First-principles data

With HSE06 hybrid DFT, we obtain for orthorhombic Ta$_2$O$_5$ [Pmmn] (+1% uniaxial strain along [100]) a theoretical E$_g$ (direct) of 4.075 eV. Measurements on unstrained Ta2O5 (Amm2) find a band gap of 4.0 eV (powder, diffuse reflectance).
Calculations on tetragonal Rb$_2$ZnSnTe$_4$ [I-42m] with GGA-PBEsol yield a directionally averaged hole effective mass (harmonic mean) of 0.651 m_0.